| Formula | Symmetry | System | Functional | Result | measured |
|---|---|---|---|---|---|
| Ta2HfNiO8 | P2 | - | DFT-PBE | mass per unit volume 8.568 g/cm³; mean nearest-neighbour (NN) spacing 1.972 Å; length of lattice vector a 4.781 Å; b-axis lattice constant 5.753 Å; c-axis lattice parameter 5.123 Å; angle β between the conventional lattice vectors a and c 90.75 degrees | - |
| Hg2Cd3S3Se2 | R3m | biaxially strained by -1.5% in the (0001) plane | PBEsol+D3 | strain-induced change in total energy 3.511 meV/atom; average in-plane stress (σ_xx + σ_yy)/2 (tensile > 0) -1.464 GPa | - |
| 3R-molybdenum disulfide | R3m | - | PET-OMAD-S+D3(BJ) (machine-learned potential) | atomic volume 16.2 Å³ per atom | volume = 17.61 Å³/atom (diffraction) |
| MoWN | Imma | - | DFT-PBEsol | atomic volume 11.9 Å³ per atom | - |